DFT results

Within DFT-PBEsol, PtGeSeTe (space group P4/mmm) is found to have an electronic density of states near the Fermi level (within about 0.2 eV) of 0.370 states/eV per atom, an avg. Fermi velocity vF of 10.00 10⁵ m/s, a GH of 43.55 GPa, an isotropic Young's modulus in the Voigt–Reuss–Hill (VRH) scheme of 113.5 GPa, an elastic stiffness coefficient c11 of 159.2 GPa and an elastic stiffness coefficient c12 of 114.8 GPa.

Within PET-OMAD-S (machine-learned potential), BaScAg2Sb4 (space group P4mm) is found to have an incompressibility of 55 GPa.

Within r²SCAN+rVV10, YbMn2Sb2 (space group P-3m1) ((0001)-plane biaxial strain: -1%) (remark: 4f levels left out; 4f moments left out) is found to have a calculated lowest direct bandgap of 1.043 eV.

Within DFT-PBEsol, wurtzite ZnSe (space group P63mc) (remark: doubtful) is found to have an orientationally averaged electronic relative permittivity εr,∞ of 7.262. In experiments on ZnSe (phase not stated), the electronic permittivity is 5.9 (optical dielectric constant).

Within DFT-PBEsol, BaCaTi2O6 (space group R3m) is found to have a volume of 12.2 Å³/atom.

iron monosilicide (space group P6_3/mmc) (optimized from the NiAs prototype) was studied in vdW-DF, where its electronic density of states near the Fermi level (within about 0.2 eV) equals 1.044 states/eV per atom, its avg. Fermi velocity vF equals 3.324 10⁵ m/s and its E − E(P213) equals 162.2 meV/atom.

zirconium silicate (space group Cmmm) was studied in DFT-PBE (remark: without LO-TO splitting), where its top zone-centre optical mode equals 813 1/cm. Experimentally, ZrSiO4 (zircon, tetragonal, I41/amd) has a highest zone-centre phonon of 1008 cm⁻¹ (Raman spectroscopy).

cadmium selenate (space group Cmcm) was studied in DFT-r2SCAN, where its wavenumber of the lowest-lying optical phonon at the Brillouin zone centre (negative if imaginary) equals 56.19 1/cm.

fluorite-type PtGa2 was studied in DFT-r2SCAN (remark: without LO-TO splitting), where its top zone-centre optical mode equals 166 1/cm.

SnSi3C4 (space group Amm2) was studied in DFT-r2SCAN, where its calculated lowest direct bandgap equals 1.631 eV.

Within optB88-vdW, 1T-tantalum diselenide ((0001)-plane biaxial strain: -2%) is found to have a volume of 22.1 Å³/atom. Experiment gives unstrained TaSe2 (P63/mmc) a volume of 21.67 Å³/atom (diffraction).

Within PET-OMAD-S (machine-learned potential), Ba4BiAs (space group Cmcm) ((100)-plane biaxial strain: +1.5%) is found to have a strain energy Es of 3.391 meV/atom and an average in-plane stress (tensile positive) of 0.881 GPa.